Q: What does DFT (PBEsol) give for BaNa2S2 (space group P-3m1) (remark: without LO-TO splitting)?
A: The highest zone-center phonon frequency is 219 cm⁻¹.

Q: What does DFT (PBEsol) give for Co5Cu2Ni (space group P4/mmm)?
A: The density of states within about 0.2 eV of the Fermi level is 1.124 states/eV per atom, the spin polarisation near the Fermi level is -71.55 % and the largest spin moment on one atom is 1.625 μB.

Task: estimate the DFT (PBE) result for a nanosheet of tungsten ditelluride.
Answer: electron affinity 3.62 eV

Q: What does DFT (PBEsol) give for Co5Pd3 (space group Pm) (+0.5% biaxial strain in the (100) plane)?
A: The volume is 12.2 Å³ per atom.

Measurements on LaNi2Si (R-3m) find a volume of 17.63 Å³/atom (293 K, diffraction).
Q: What does DFT (r2SCAN) give for LaNi2Si (space group R-3m)?
A: The volume is 17.3 Å³ per atom.

Q: What does PBEsol+SOC give for hcp La (space group P63/mmc) (+1.6% biaxial strain in the (0001) plane)?
A: The density of states within about 0.2 eV of the Fermi level is 2.027 states/eV per atom and the mean Fermi velocity is 3.222 10⁵ m/s.

Q: What does DFT (PBEsol) give for PbHfO2S (space group Pmm2) (at 12 GPa)?
A: The volume is 15.7 Å³ per atom.

Task: estimate the PBE+U result for B8DyGdNi2 (space group I4/mmm).
Answer: lattice constant a 7.550 Å and lattice constant c 8.534 Å

Task: estimate the DFT (PBEsol) result for AlGa3O8Zn2 (space group R-3m) (+1.5% biaxial strain in the (0001) plane, other dimensions held).
Answer: mean electron effective mass 0.25 electron masses

Task: estimate the DFT-LDA result for Sc2SeTe2 (space group R3m) (remark: without LO-TO splitting).
Answer: highest zone-center phonon frequency 262 cm⁻¹

Task: estimate the SCAN result for Cs2F6LaLi (space group Fm-3m) (remark: doubtful: it includes the strain energy of another functional's geometry).
Answer: formation energy -3.58 eV per atom

Q: What does r2SCAN+D4 give for AlCu (space group P-1) (+2% uniaxial strain along [001])?
A: The density of states within about 0.2 eV of the Fermi level is 0.207 states/eV per atom.